Simulation summary

With DFT-PBE, we obtain for RuRhAl2 (P4/mmm) a mean atomic volume of 13.5 Å^3/atom.
Calculations on WN (tungsten mononitride) (P63mc) with DFT-r2SCAN yield a mean atomic volume of 11.7 Å^3/atom. In the lab, WN (P-6m2) shows a volume of 10.23 Å³/atom (diffraction).